Computed values

With r²SCAN, we obtain for a triclinic La17TiSn6O36(101) slab (P1) a specific surface energy of 0.7 J m⁻².
With r²SCAN, we obtain for the (001) surface of Sc2ZnN (Cmcm) a specific surface energy of 1.5 J m⁻².
Calculations on substitutional Ga on the Ti site in tetragonal BaSr3Ti4O12 (I4mm) with the study of a defect (r2SCAN, against HSE06's band edges, with one trapped carrier's self-interaction removed) yield an energy of formation of the defect with the Fermi energy at the gap centre, in the growth limit that favours it of 0.05 eV.
Calculations on PbInTe2 (R-3m) with r2SCAN+rVV10 yield an E_form of -0.4 eV per atom.
With HSE06, we obtain for GeAsSe (Pnna) a calculated bandgap energy of 2.3 eV.
With r²SCAN, we obtain for a tetragonal Ti2Cu(001) slab (I4/mmm) a r²SCAN adsorption energy of Cl of -2.967 eV.
With r2SCAN+rVV10, we obtain for monoclinic CsOsRe2Se4Cl3 (Cc) a volume of 27 Å^3/atom.
Calculations on hexagonal magnesium boron nitride with an optimally tuned hybrid yield a calculated bandgap energy of 3.4 eV.
With r²SCAN, we obtain for a tetragonal ScPd7Si2(100) slab (I4/mmm) a specific surface energy of 1.6 J m⁻².
Calculations on a tetragonal TaNi6Ga(112) slab (P4/mmm) (no spin) with r²SCAN yield a WF of 5.0 eV.
Calculations on orthorhombic SrZr2N3 (Pnma) with r²SCAN yield a volume of 14 Å^3/atom.
Calculations on a tetragonal LaRuSi3(100) slab (I4mm) with r²SCAN yield a specific surface energy of 1.4 J m⁻².
Calculations on chalcostibite copper antimony disulfide with r2SCAN+D4 yield an E_form of -0.3 eV per atom. Experimentally, it has a formation enthalpy of -126.9 kJ/mol, or -0.3288 eV/atom (powder, 298 K, EMF with a Cu+ solid electrolyte).
Calculations on WC-type ZrSe with r2SCAN+rVV10 yield a volume of 20 Å^3/atom.
Calculations on a trigonal Er2CI2(0001) slab (P-3m1) with r²SCAN (remark: 4f levels left out) yield an ionization potential (IP) of 5.3 eV.
Calculations on a neutral Cd vacancy in orthorhombic Cd2ZnS3 (Cmc2_1) with r2SCAN+rVV10 yield a vacancy-induced Δμ_tot of 0.00 Bohr magnetons.
Calculations on Ba24NbMo7O48 (P1) with r²SCAN yield a volume of 16 Å^3/atom.
Calculations on tetragonal Cu2MgSiSe4 (I-42m) with r2SCAN+rVV10 yield a total magnetic moment per atom of 0.0 μB/atom.
With derived from HSE06, and from the study of self-trapping (r2SCAN+rVV10, with the carrier's self-interaction removed), with any spin-orbit correction, we obtain for triclinic (C6H13N2)(H2AsO4)·H2O (P-1) a calculated separation of the self-trapped hole level from the CBM (any SOC correction included in the gap) of 2.91 eV.
With r2SCAN with independent particles and HSE06's gap, where absorption reaches 1 per μm, we obtain for orthorhombic Ba2Si5N8 (Pmn2_1) (gap: HSE06, wavelength: 589, thickness: 500) (remark: 0.37 eV above the gap) a photon energy at which the absorption coefficient reaches 1 μm⁻¹ of 4.49 eV.
With r²SCAN, we obtain for N in an interstitial position in monoclinic Y3Ni19B10 (C2/m) a binding energy Eb of one inserted N atom of -0.57 eV, a lattice volume expansion due to a single nitrogen interstitial of 7.5 Å³ and a N-induced change in net cell magnetic moment (one atom added) of 0.00 Bohr magnetons.
With r2SCAN+U+rVV10, we obtain for monoclinic LiMnI3 (C2/m) a theoretical density of 4.13 g/cc and a decomposition energy (negative if stable) of 57 meV per atom.
With r2SCAN+rVV10, we obtain for orthorhombic BaSrTa2O7 (Cmcm) a volume of 14 Å^3/atom. In the lab, BaSrTa2O7 (Immm) shows a volume of 14.35 Å³/atom (diffraction).
With HSE06, we obtain for monoclinic Cu2Ga2SeS3 (C2) an E_form of -0.7 eV per atom.